{"formula": "AlSb", "xc": "PBE+D4", "isotropic shear modulus μ (Hill approximation) [GPa]": 29.31, "VRH Young's modulus [GPa]": 74.65, "elastic stiffness constant C11 [GPa]": 81.67, "elastic stiffness constant C12 [GPa]": 41.65, "elastic stiffness constant C44 [GPa]": 37.85, "polycrystalline Poisson's ratio ν (Hill average)": 0.274, "measured": "shear modulus 33 GPa (polycrystal, 298 K), Young's modulus 79.4 GPa (zincblende, isotropic polycrystal average), C11 87.69 GPa (single crystal, 298 K), C12 44.2 GPa (ZnS type, single crystal, adiabatic), C44 41.6 GPa (300 K), Poisson's ratio 0.268 (isotropic average of measured elastic constants)"}